Computed values

Calculations on Ti$_8$CN$_4$ (R-3m, #166) with AM05 yield an electronic density of states near the Fermi level (within about 0.4 eV) of 0.548 states/eV per atom.

With PBEsol, we obtain for a Mo-on-Ti substitution (MoTi) (8-fold site) in Ti$_5$Rh$_3$ (P6$_3$/mcm, #193) (1 out of 20) a substitutional energy of 0.7 eV.

Calculations on the (100) surface of Co$_2$N (dicobalt nitride) (Pnnm, #58) (6.3 Å slab) with HSE06 yield an electronic density of states near the Fermi level (within about 0.2 eV) of 0.285 states/eV per atom.

Calculations on the (001) surface of Ba$_5$As$_2$ (C2/c, #15) (12.9 Å slab) with r²SCAN yield a work function Φ of 2.4 eV.

With r²SCAN, we obtain for a (110) film of Pd2InAl (about 9 Å thick, with Zn for the outermost Al) (remark: doubtful) an electronic density of states near the Fermi level (within about 0.2 eV) of 0.382 states/eV per atom.

With HSE06, we obtain for W5Mo4 (C2/m) (remark: doubtful: it includes the strain energy of another functional's geometry) a formation enthalpy of 0.0 eV per atom.

Calculations on a neutral Br vacancy (VBr) (14-fold site) in BaHBr$_2$ (P2/m, #10) (periodic cell with 32 atoms) with PBEsol yield a net spin magnetization integrated over the cell of 1 μ_B and a maximum site-projected spin moment of 0.042 μ_B.

Calculations on the (0001) surface of MgNiO$_3$ (R-3, #148) (18.0 Å slab) with r²SCAN yield a calculated bandgap energy of 1.1 eV.

In experiments on Ga2Te5 (I4/m), the smallest direct gap is 1.36 eV (film, optical absorption corrected for scattering). With revPBE0, we obtain for Ga2Te5 (I4/m) a calculated largest energy gap near the Fermi level of 2.303 eV and a calculated HOMO-LUMO energy gap ΔE$_{HL}$ of 2.303 eV.

With HISS, we obtain for the (100) surface of Ba$_5$SSe$_4$ (Immm, #71) (6.9 Å slab) (remark: doubtful: it includes the strain energy of another functional's geometry) a surface energy γ of 0.7 J m-2.

Calculations on the (100) surface of BaMnPF (P4/nmm, #129) (5.9 Å slab) with r²SCAN+rVV10 yield a calculated bandgap energy of 0.0 eV.

Calculations on the (010) surface of Ga$_5$P$_2$Sb$_3$ (Imm2, #44) (10.3 Å slab) with HSEsol yield an electron affinity (EA) of 4.2 eV.

With r²SCAN+SOC, we obtain for the (11-20) surface of HfTiN$_2$ (P6$_3$/mmc, #194) (6.1 Å slab) a work function Φ of 3.5 eV.

With HSE06, we obtain for a Ti-on-Bi substitution (TiBi) (site 2 of 2) in Sr$_2$Bi$_2$O$_5$ (Pnma, #62) (1 out of 8) a substitutional energy of -4.2 eV.

With r²SCAN, we obtain for a neutral Sb vacancy (VSb) in ScAg$_2$Sb (P4/mmm, #123) (periodic cell with 32 atoms) an electronic density of states near the Fermi level (within about 0.4 eV) of 0.394 states/eV per atom.

Calculations on the (100) surface of Rb2GeClBr3 (Immm) (12.9 Å film) with r²SCAN yield a calculated bandgap energy of 1.7 eV.

With HSE06, we obtain for a Ni-on-Fe substitution ($\mathrm{Ni_{Fe}}$) in V$_3$Fe (Pm-3n, #223) (1 out of 8) an electronic density of states near the Fermi level (within about 0.4 eV) of 0.513 states/eV per atom.

Calculations on a neutral K vacancy (VK) (10-fold site) in K$_2$As$_3$ (Fmmm, #69) (K-rich limit, 30-atom supercell) with r²SCAN yield a ΔE$_f$ of 2.2 eV.

Calculations on a neutral Y vacancy (site 3 of 4) in Y6ScGaN8 (P2/m) (32-atom cell) with mBEEF (remark: doubtful: the moment doesn't fit the electron count, so bands are partly filled on this k-mesh) yield a net spin magnetization integrated over the cell of 2.076 μ_B and a maximum site-projected spin moment of 0.345 μ_B.

With PBEsol, we obtain for a (110)-oriented film of Ba$_3$Pd$_2$Ge$_4$ (film thickness ~8 Å, plane indexed on the ordered lattice, Pt replacing the outermost Pd atoms) a work function Φ of 3.2 eV.

With LDA, we obtain for the (110) surface of TaRhCoZn (F-43m, #216) (6.4 Å slab) a work function Φ of 4.7 eV.

With r²SCAN, we obtain for AgAu$_3$Hg$_4$S$_4$ (P-1, #2) an incompressibility of 31 GPa.

Calculations on a 2D sheet of WMo$_2$S$_6$ (Cm, #8) (2 layers thick) with HSE06+D3(BJ) yield a conduction-band effective mass of 0.35 m_0.

With vdW-DF3-opt1, we obtain for a (110)-oriented film of TiMoGe$_4$ (≈8-Å-thick layer, indices in the ordered crystal's lattice basis) an electronic density of states near the Fermi level (within about 0.2 eV) of 0.592 states/eV per atom.